* face-centered cubic Pd: DFT (r2SCAN) average volume per atom 15.0 Å³/atom; vs measured: volume 14.75 Å³/atom (diffraction)
* Ge2Si (Pmn21), -4.5% uniaxial strain along [001], other dimensions held: DFT (LDA) uniaxial tensile stress (negative in compression) -6.215 GPa
* Ti2CSi (R-3m), +0.75% biaxial strain in the (10-10) plane: DFT-PBEsol (10-10) out-of-plane strain -0.494 %
* MoCo2Ni (Pmm2): DFT-PBE crystallographic density D_x 9.479 g/cm^3, average nearest-neighbour interatomic distance 2.463 Å, a 2.586 Å, b-axis length 3.618 Å, cell parameter along the c axis 5.102 Å, mean distance between the molybdenum site and the 12 closest atoms 2.588 Å